Calculated properties

Formula; Space group; Theory; Result; lab value
Cl₆KMgY; P3̄1c; r²SCAN+rVV10 shifted to the HSE06 gap; "n∞ 1.65; high-frequency dielectric constant ε∞ 2.72; index of refraction n for 589 nm light 1.67; birefringence in the long-wavelength limit 0.018; birefringence value (Δn) at λ = 589 nm 0.019; Abbe value 45"; -
K₃O₃Sb; P2₁3; r²SCAN shifted to the HSE06 gap; "n∞ 1.75; high-frequency dielectric constant ε∞ 3.05; index of refraction n for 589 nm light 1.79; Abbe value 22; direct-transition absorption onset at α = 1 × 10⁴ cm⁻¹ 4.41 eV; calculated absorption onset energy minus bandgap 0.00 eV"; -
FrRbSb3; Fmmm; r²SCAN shifted to the HSE06 gap with spin–orbit coupling; "n∞ 3.36; high-frequency dielectric constant ε∞ 11.3; index of refraction n for 589 nm light 2.91; birefringence in the long-wavelength limit 1.789; birefringence value (Δn) at λ = 589 nm 1.279; direct-transition absorption onset at α = 1 × 10⁴ cm⁻¹ 0.39 eV"; -
GaPd₂SbTi₂; I4̄2d; r²SCAN shifted to the HSE06 gap; "n∞ 4.59; high-frequency dielectric constant ε∞ 21.1; index of refraction n for 589 nm light 4.97; birefringence in the long-wavelength limit 0.019; birefringence value (Δn) at λ = 589 nm 0.035; direct-transition absorption onset at α = 1 × 10⁴ cm⁻¹ 1.13 eV"; -
CsMgPbRb; Ama2; r²SCAN shifted to the HSE06 gap with spin–orbit coupling; "n∞ 3.57; high-frequency dielectric constant ε∞ 12.7; index of refraction n for 589 nm light 2.56; birefringence in the long-wavelength limit 0.693; birefringence value (Δn) at λ = 589 nm 0.766; direct-transition absorption onset at α = 1 × 10⁴ cm⁻¹ 0.54 eV"; -
MgMoO₄; Cmcm; r²SCAN shifted to the HSE06 gap; "n∞ 1.95; high-frequency dielectric constant ε∞ 3.80; index of refraction n for 589 nm light 1.99; birefringence in the long-wavelength limit 0.042; birefringence value (Δn) at λ = 589 nm 0.042; Abbe value 32"; MgMoO4 (C2/m): refractive index = 1.82 (powder, at 589 nm, least principal value, grain immersion in white light)
BaPr₂S₅Zn; I4/mcm; r²SCAN shifted to the HSE06 gap; "n∞ 2.49; high-frequency dielectric constant ε∞ 6.20; index of refraction n for 589 nm light 2.64; birefringence in the long-wavelength limit 0.028; birefringence value (Δn) at λ = 589 nm 0.041; direct-transition absorption onset at α = 1 × 10⁴ cm⁻¹ 3.12 eV"; -
BaO₆Os₂; P3̄1m; r²SCAN shifted to the HSE06 gap; "n∞ 2.42; high-frequency dielectric constant ε∞ 5.86; index of refraction n for 589 nm light 2.81; birefringence in the long-wavelength limit 0.548; birefringence value (Δn) at λ = 589 nm 0.908; direct-transition absorption onset at α = 1 × 10⁴ cm⁻¹ 2.51 eV"; -
Cl₅MgMnRb; C2/c; r²SCAN+U+rVV10 shifted to the HSE06 gap; "n∞ 1.66; high-frequency dielectric constant ε∞ 2.77; index of refraction n for 589 nm light 1.69; birefringence in the long-wavelength limit 0.023; birefringence value (Δn) at λ = 589 nm 0.025; Abbe value 45"; -
CsNaPbF6; P312; r²SCAN shifted to the HSE06 gap; "n∞ 1.43; high-frequency dielectric constant ε∞ 2.04; index of refraction n for 589 nm light 1.44; birefringence in the long-wavelength limit 0.004; birefringence value (Δn) at λ = 589 nm 0.004; Abbe value 49"; -
NaMnPuCl6; P-31c; r²SCAN+U+rVV10 shifted to the HSE06 gap; "n∞ 1.70; high-frequency dielectric constant ε∞ 2.89; index of refraction n for 589 nm light 1.72; birefringence in the long-wavelength limit 0.042; birefringence value (Δn) at λ = 589 nm 0.046; Abbe value 49"; -
C₆H₁₂O₄·H₂O; C2; r²SCAN+rVV10 shifted to the HSE06 gap; "n∞ 1.56; high-frequency dielectric constant ε∞ 2.44; index of refraction n for 589 nm light 1.57; birefringence in the long-wavelength limit 0.023; birefringence value (Δn) at λ = 589 nm 0.024; Abbe value 79"; -